formula & space group & system & method & remark & maximum zone-center phonon frequency (no LO-TO splitting) [cm⁻¹] & observed \\
\hline
SrIn2As2 & P63/mmc & -2.4% uniaxial strain along [11-20] & MACE-MPA-0 (machine-learned potential) & without LO-TO splitting & 188 & - \\
ordered Hf0.5Ti0.5S2 & P2/m & applied [010]–[001] shear of +1.5% & PBE+D3(BJ) & without LO-TO splitting & 348 & - \\
rock-salt SrTe & Fm-3m & +1.6% biaxial strain in the (001) plane, other dimensions held & MACE-MPA-0 (machine-learned potential) & without LO-TO splitting & 110 & - \\
AlZrCN & P4/mmm & (001) in-plane biaxial strain of +1.5% & PET-OMAD-S (machine-learned potential) & without LO-TO splitting & 594 & - \\
GaAl2 intermetallic & P-3m1 & - & PET-OMat-S (machine-learned potential) & without LO-TO splitting & 270 & - \\
Bi2SbTe3 & P3m1 & - & PET-OMAD-S+D3(BJ) (machine-learned potential) & without LO-TO splitting & 161 & - \\
PbCdSSe & P63mc & -2.25% uniaxial strain along [0001], other dimensions held & DFT (PBE) & without LO-TO splitting & 212 & - \\
InGaAsSb & Pmm2 & -3% biaxial strain in the (001) plane & PET-MAD-S 1.6 (machine-learned potential) & without LO-TO splitting & 235 & - \\
2H-CuInO2 & - & - & PBE+D3(BJ) & without LO-TO splitting & 697 & CuInO2 (3-layer polytype, R-3m): highest zone-centre phonon = 678 cm⁻¹ (powder, Raman) \\
barium lanthanum aluminum oxide BaLaAlO4 & I4mm & - & DFT (PBEsol) & without LO-TO splitting & 597 & - \\
GaAl2Sb2As & Imm2 & - & MACE-MPA-0 (machine-learned potential) & without LO-TO splitting & 316 & - \\
Ta2W2GeSi7 & Imm2 & - & PET-OMat-S (machine-learned potential) & without LO-TO splitting & 378 & - \\